At the HSE06+D3(BJ) level, the zirconium niobium tin sulfide ZrNbSnS6 (P-31c, No. 163) shows a calculated electronic band gap of 0.00 eV.

According to DFT-HSE06, the cesium zinc phosphide CsZnP (P-6m2, No. 187) (uniaxial [1-100] strain of -1.6%) has a calculated electronic band gap of 1.37 eV.

According to TM, V (Im-3m) (+2% biaxial strain in the (111) plane, other dimensions held) has a calculated electronic band gap of 0.00 eV. Experiment gives unstrained V (Im-3m) a band gap of 0 eV (a metal, no gap).

According to DFT-r2SCAN, α-sodium monouranate (+3% shear, axes [010] and [100]) has a lowest optical phonon frequency at Γ (imaginary shown as negative) of 57.78 cm⁻¹, an average electronic part of the relative permittivity of 3.579 and a n_avg (long-wavelength limit, mean over directions) of 1.892.

At the DFT-PBEsol level, Mg3Co4Ga intermetallic (P4/mmm, No. 123) shows a shear sound speed (polycrystalline) of 3.242 km/s and a ΘD (elastic) of 458.1 K.

According to DFT-r2SCAN, Mn3N2 (manganese(II) nitride) (I4/mmm, No. 139) (-1% (001) biaxial strain) (remark: not the ground state) has an electronic density of states near the Fermi level (within about 0.2 eV) of 0.602 states/eV per atom, an electron spin polarization in an energy window around EF of 8.37 % and a largest atomic spin magnetic moment of 3.124 Bohr magnetons. As measured, unstrained Mn3N2 (I4/mmm) has an ordered moment of 3.4 μB (for Mn, 11 K, neutron powder diffraction).

At the PET-OMat-S (machine-learned potential) level, Fe3Co4Ni5 (Pmm2) (+1% biaxial strain in the (001) plane) shows an E_strained − E_unstrained of 1.331 meV/atom and a mean in-plane normal stress in the tension-positive convention of 1.902 GPa.

According to DFT-r2SCAN, InAl4BP6 (Cm) has an average volume per atom of 19.8 Å^3/atom.

At the WC level, ordered HgSi0.25Ge0.75 (R3m, No. 160) (remark: doubtful: it includes the strain energy of another functional's geometry) shows a formation energy of 0.33 eV atom⁻¹.

At the DFT-r2SCAN level, the scandium bismuth phosphide Sc6Bi2P (P-62m, No. 189) shows an electronic density of states near the Fermi level (within about 0.2 eV) of 1.090 states/eV per atom.

At the HSE06+D3(BJ) level, C2H8ClNOSn (P-1, No. 2) shows a calculated electronic band gap of 4.76 eV.

At the DFT-PBEsol level, alpha-MnMoO4-type chromium orthovanadate (C2/m, No. 12) shows an average volume per atom of 11.5 Å^3/atom. Experiment gives it a volume of 11.66 Å³/atom (293 K, diffraction).

According to optB88-vdW, C4Cl6Ge2O4Ru (P21/c, No. 14) (at 1 gigapascals) has an average volume per atom of 20.1 Å^3/atom. When C4Cl6Ge2O4Ru (P21/c) at ambient pressure is measured, the volume is 22.58 Å³/atom (diffraction).

At the optB88-vdW level, URhAl intermetallic (P-62m, No. 189) (uniaxial [0001] strain of +0.75%) shows a total magnetic moment per atom of 0.62 μB per atom. Experiment gives unstrained URhAl (P-62m) a saturation moment per atom of 0.35 μB (single crystal, 2 K, SQUID magnetometry).

At the GFN1-xTB (tight binding) level, the platinum nickel silicide PtNi3Si4 (Cmc21, No. 36) (remark: doubtful: it relaxed to a cell whose proportions differ from the given one's by over 8%) shows an average volume per atom of 14.6 Å^3/atom.

At the DFT-HSE06 level, Sb3Ga3N5As (P3m1, No. 156) shows a calculated electronic band gap of 0.00 eV.

According to DFT-r2SCAN, Ca2CdPSb (Cmc21, No. 36) (+1% strain along [100], no Poisson relaxation) has an average nearest-neighbor distance of 2.800 Å, a minimum first-shell distance around Ca of 2.860 Å and a maximum first-shell Ca–neighbour separation r_max of 3.632 Å.

According to DFT-r2SCAN, TaPdCuIn intermetallic (F-43m, No. 216) has an average volume per atom of 16.1 Å^3/atom.

According to DFT-PBEsol, CrWN2 (R3m) (spins parallel) has an average volume per atom of 9.2 Å^3/atom.

At the DFT-PBEsol level, the ruthenium gallium chloride RuGaCl6 (R-3, No. 148) (-3% (0001) biaxial strain) shows an electronic density of states near the Fermi level (within about 0.2 eV) of 0.566 states/eV per atom, an electron spin polarization in an energy window around EF of -57.30 %, a largest atomic spin magnetic moment of 0.605 Bohr magnetons, an E_strained − E_unstrained of 8.603 meV/atom and a mean in-plane normal stress in the tension-positive convention of -2.460 GPa.

According to DFT-r2SCAN, Cs2PoI6 (Fm-3m, No. 225) (+1.5% (110) biaxial strain) (remark: without LO-TO splitting) has a highest-frequency Γ mode without LO–TO splitting of 137 cm⁻¹.

At the BEEF-vdW level, CdGeBr4 (C2/m) shows an average volume per atom of 32.7 Å^3/atom.

According to r2SCAN+D3(BJ), Pd3TeSe5 (R3, No. 146) has an average volume per atom of 20.5 Å^3/atom.

At the DFT-r2SCAN level, D023 MnPd3 (I4/mmm, No. 139) (+2% (100) biaxial strain) shows a total magnetic moment per atom of 1.24 μB per atom.